Calculated properties

r2SCAN meta-GGA run on Hf5Ga3 (P63/mcm) finished: lattice constant a = 7.943 Å, lattice constant c = 5.675 Å, density = 11.80 g/cm³, mean distance to the nearest neighbour = 2.751 Å, shortest distance from Ga to its first shell of neighbours = 2.725 Å, longest distance from Ga to its first shell of neighbours = 3.312 Å; vs lab value: a = 7.96, c = 5.678 Å (powder X-ray diffraction)
MACE-MPA-0 (machine-learned potential) run on CaMg2CrSe4 (Fmmm, orthorhombic) (remark: not the ground state) finished: bulk modulus = 60 GPa
TM run on SrCo2SiGe (I4mm, tetragonal) finished: density of states within about 0.2 eV of the Fermi level = 0.406 states/eV per atom
HSE06 hybrid DFT run on MnCN2 (P6_3/mmc, hexagonal) (remark: not the ground state) finished: electron effective mass = 0.75 electron masses